At the GGA-PBEsol level, HfNbC2 (hafnium niobium carbide) [No. 123] shows a K0 of 288 GPa. According to GGA-PBEsol, niobium arsenide (NbAs) [No. 109] has a K0 of 178 GPa. When it is measured, the bulk modulus is 180 GPa (tetragonal, high-pressure XRD). At the GGA-PBEsol level, hexagonal LaCl3 [P63/m] shows a K0 of 36 GPa. In experiments on it, the bulk modulus is 30.1 GPa. At the GGA-PBEsol level, Si2GeSn [No. 25] (+2.25% equibiaxial strain in (001)) shows a K0 of 62 GPa. According to GGA-PBEsol, ZrVN (zirconium vanadium nitride) [No. 129] has a K0 of 233 GPa. According to r²SCAN, bct tin [No. 139] has a K0 of 42 GPa. In experiments on it, the bulk modulus is 56.65 GPa (body-centered tetragonal, high-pressure phase, extrapolated to zero pressure, diamond anvil XRD). At the GGA-PBEsol level, matlockite-type BaFI [P4/nmm] shows a K0 of 34 GPa. Experimentally, it has a bulk modulus of 36 GPa (powder, high-pressure X-ray diffraction). According to GGA-PBE, B2 YZn [No. 221] has a K0 of 61 GPa. In the lab, YZn (Pm-3m) shows a bulk modulus of 62 GPa. According to GGA-PBEsol, zinc selenide (ZnSe) (-1% equibiaxial strain in (001)) has a K0 of 68 GPa. Measurements on unstrained ZnSe (zincblende, F-43m) find a bulk modulus of 62.4 GPa. At the MACE-MPA-0 (machine-learned potential) level, WTaGe2Si2 [No. 123] shows a K0 of 177 GPa. At the GGA-PBEsol level, NaZnAs (sodium zinc arsenide) [No. 129] shows a K0 of 43 GPa. According to GGA-PBEsol, strontium (Sr) [No. 229] has a K0 of 13 GPa. As measured, Sr (fcc, Fm-3m) has a bulk modulus of 12 GPa.